With r2SCAN+rVV10, we obtain for AuPH2 in P3121, No. 152 a V/N of 15.1 Å3/atom. Calculations on CaCd2P2 in P-3m1, No. 164 with DFT-r2SCAN yield a V/N of 22.4 Å3/atom. When it is measured, the volume is 22.28 Å³/atom (diffraction). With r2SCAN+rVV10, we obtain for CsYZnSe3 in Cmcm, No. 63 a V/N of 29.6 Å3/atom. Experimentally, CsYZnSe3 (Cmcm) has a volume of 29.82 Å³/atom (153 K, diffraction). Calculations on MoRuGa6 in Cmmm, No. 65 with DFT-r2SCAN yield a V/N of 18.5 Å3/atom. With optB86b-vdW, we obtain for LaRu2SiP in I4mm, No. 107 a V/N of 17.2 Å3/atom. Calculations on TiBe5 in P6/mmm, No. 191 with DFT-r2SCAN yield a V/N of 9.4 Å3/atom. Calculations on K4GeSi2Te6 in C2 with DFT-r2SCAN yield a V/N of 35.0 Å3/atom. Calculations on Be2SbI in I-42d with r2SCAN+rVV10 yield a V/N of 23.8 Å3/atom. With DFT-r2SCAN, we obtain for AlBO3 in R-3c a V/N of 7.1 Å3/atom. In the lab, it shows a volume of 7.91 Å³/atom (diffraction). With DFT-r2SCAN, we obtain for PtAu2Al6 in Immm a V/N of 17.8 Å3/atom. With r2SCAN+rVV10, we obtain for GeSbSe2Br in R3m, No. 160 a V/N of 27.4 Å3/atom. With r2SCAN+rVV10, we obtain for RbAuC4 in R-3m, No. 166 a V/N of 17.8 Å3/atom. Calculations on NaTlTeO3 in P31, No. 144 with r2SCAN+rVV10 yield a V/N of 17.6 Å3/atom. Calculations on HfTe in P-6m2 with r2SCAN+rVV10 yield a V/N of 23.2 Å3/atom. With DFT-PBE, we obtain for HgIn in P4/mmm, No. 123 a V/N of 26.8 Å3/atom. Measurements on HgIn (R-3m) find a volume of 24.12 Å³/atom (diffraction). With DFT-r2SCAN, we obtain for Mn3GeN in I4/mcm, No. 140 a V/N of 12.5 Å3/atom. With vdW-DF3-opt2, we obtain for Bi2SnI2 in R-3m a V/N of 38.9 Å3/atom. Calculations on PrIr2B2 in Fddd with DFT-r2SCAN yield a V/N of 15.1 Å3/atom. With DFT-r2SCAN, we obtain for SrTiTa2S6 in P-31m, No. 162 a V/N of 22.4 Å3/atom. Calculations on MgAg3 in P63/mmc, No. 194 with DFT-r2SCAN yield a V/N of 17.5 Å3/atom. In experiments on MgAg3 (Pm-3m), the volume is 17.34 Å³/atom (diffraction). With DFT-r2SCAN, we obtain for ScZrN2 in P4/mmm, No. 123 a V/N of 11.7 Å3/atom. With DFT-r2SCAN, we obtain for 3R-GaSe a V/N of 25.7 Å3/atom. When GaSe (P63/mmc) is measured, the volume is 24.24 Å³/atom (diffraction). With r2SCAN+rVV10, we obtain for Na2SbAsS4 in P21, No. 4 a V/N of 22.9 Å3/atom. Calculations on KScI3 in P63/mmc, No. 194 with r2SCAN+rVV10 yield a V/N of 37.9 Å3/atom.